monoclinic Ba2BiSbO6 in Cm, #8 (m/n superlattice, m = 2, n = 2) was studied in hybrid DFT (HSE06), where its V/N equals 15.8 Å^3/atom. Measurements on Ba2BiSbO6 (R-3) find a volume of 15.66 Å³/atom (diffraction). tetragonal W2Pt2AlCu in P4mm, #99 (m/n superlattice, m = 1, n = 1) was studied in DFT (r2SCAN), where its V/N equals 14.6 Å^3/atom.